Calculated properties

GGA-PBEsol run on Nb2S5 (Pmm2, #25) finished: atomic volume = 22.1 A^3/atom
GGA-PBEsol run on 2H-copper aluminum oxide finished: atomic volume = 9.9 A^3/atom; vs experimental value: volume 9.99 Å³/atom (diffraction)
Tersoff (force field) run on 21R-silicon carbide (R3m, #160) finished: atomic volume = 10.1 A^3/atom; vs experimental value: SiC (P3m1): volume 10.34 Å³/atom (diffraction)
GGA-PBE run on HfZr4O10 (I4/m) finished: atomic volume = 11.1 A^3/atom
PET-MAD-S 1.6+D3(BJ) (machine-learned potential) run on InTe (P63/mmc) finished: atomic volume = 35.4 A^3/atom; vs experimental value: InTe (Fm-3m): volume 29.22 Å³/atom (diffraction)
GGA-PBE run on CuRb4PBr3 (P-6m2, #187), under an applied pressure of 2 GPa finished: atomic volume = 37.2 A^3/atom
GGA-PBEsol run on LaSbSc2O6 (R32) finished: atomic volume = 12.9 A^3/atom
PET-OMat-S (machine-learned potential) run on AlSn3 (P-6m2, #187) finished: atomic volume = 25.7 A^3/atom